Computed values

formula, space group, system, experiment, method, remark, result
Sc4ZrN5, I4/mmm, -, -, PBEsol, -, theoretical density 5.03 g/cm^3; decomposition energy ΔEd (compound minus competing phases) 9 meV/atom; density of states at the Fermi energy 0.13 per eV per atom
cubic Be₂IrTi, Fm3̄m, -, -, r²SCAN, -, elastic shear modulus 71 GPa; elastic modulus 191 GPa
rhombohedral HfNiO₃, R3c, -, -, HSE06, -, largest atomic magnetic moment 1.69 Bohr magnetons; magnetic polarization J 0.00 T; min(E_non-FM) − EFM -15 meV per magnetic atom
Bi2OS2, P4/nmm, -, -, r2SCAN+rVV10, -, interlayer sliding barrier 14.71 meV/Å^2; interlayer slip barrier (harder-to-shear interface if there are two) 14.71 meV/Å^2
trigonal AsF₂La₂, P3̄m1, -, -, r²SCAN, -, E_surf for the lowest-energy termination of the most easily formed face 0.54 J/m²; work function ϕ of the energetically favoured termination of the easiest-to-form crystal face 1.77 eV
orthorhombic N₃Sr₅, Cmcm, -, -, r2SCAN+rVV10, the magnetic order is undecided, largest atomic magnetic moment 0.06 Bohr magnetons; magnetic polarization J 0.04 T; abs(P(EF)) 61 %
rhombohedral TiAl₃ (titanium trialuminide), R3̄m, (0001)-oriented surface, -, r²SCAN, -, specific surface energy 1.07 J/m²
monoclinic Pd₂SiZn, P2₁/m, -, -, r²SCAN, -, average volume per atom 14.9 Å³ per atom
cubic MgPd₂Sc, Fm3̄m, -, -, r²SCAN, -, theoretical density 6.95 g/cm^3; decomposition energy ΔEd (compound minus competing phases) -5 meV/atom; energy of cohesion 4.32 eV/atom; density of states at the Fermi energy 0.57 per eV per atom
scrutinyite-type tin(IV) oxide, -, -, "SnO2 (Pbcn): band gap 3.74 eV (film, optical transmission)", HSE06, -, calculated bandgap energy 3.13 eV
Sr2Bi3FeO12, C2/m, -, -, r²SCAN, -, net magnetization 0.00 μ_B/atom
trigonal AsBCTiZr, P3̄m1, -, -, r²SCAN, -, theoretical density 5.43 g/cm^3; decomposition energy ΔEd (compound minus competing phases) 261 meV/atom; energy of cohesion 6.21 eV/atom; density of states at the Fermi energy 0.17 per eV per atom
tetragonal C₄SbTh₃, I4̄2m, -, -, r2SCAN+rVV10, -, average volume per atom 20.2 Å³ per atom
orthorhombic LaNaO₄Si, Pnma, -, -, HSE06, -, net magnetization 0.00 μ_B/atom
eta′-Cu₆Sn₅, -, (112)-oriented surface, -, RPBE, "on (112), O next to Cu and Sn, H to Cu", "final-state energy EFS for H₂O dissociation (adjacent fragments, RPBE) 0.56 eV"
tetragonal O₆TcTi₂, P4₂/mnm, -, -, r2SCAN+U, -, net magnetization 0.00 μ_B/atom
monoclinic BaCl₂Ga₂Ge₂Mg₃O₁₀, C2, carriers: electrons, -, "HSE06 with spin-orbit coupling where it matters, at 300 K", -, conduction-band DOS effective mass from HSE06 0.37 m_0
cubic Be₃Po₄Zn, P4̄3m, (210)-oriented surface, -, r²SCAN, -, specific surface energy 0.40 J/m²
cubic B₇Mo₂Ni₂₁, Fm3̄m, -, -, r²SCAN, -, bulk modulus B 262 GPa
trigonal Cu₁₄Ga₇In₆IrO₂₈, P3̄, (101̄0)-oriented surface, -, r²SCAN, -, specific surface energy 0.79 J/m²
rhombohedral AsPt₈Te₇, R3m, -, -, r²SCAN, -, elastic shear modulus 23 GPa; elastic modulus 59 GPa
monoclinic AlGa₁₅O₄₀SiSn₇, Pm, -, -, r2SCANh, -, net magnetization 0.00 μ_B/atom
monoclinic O₈SnTi₃, C2/m, -, -, HSE06, -, calculated bandgap energy 4.04 eV
orthorhombic CdGeAs₂ (cadmium germanium diarsenide), Pna2₁, -, "CdGeAs2 (I-42d): shear modulus 28 GPa, Young's modulus 74 GPa", r²SCAN, -, elastic shear modulus 31 GPa; elastic modulus 79 GPa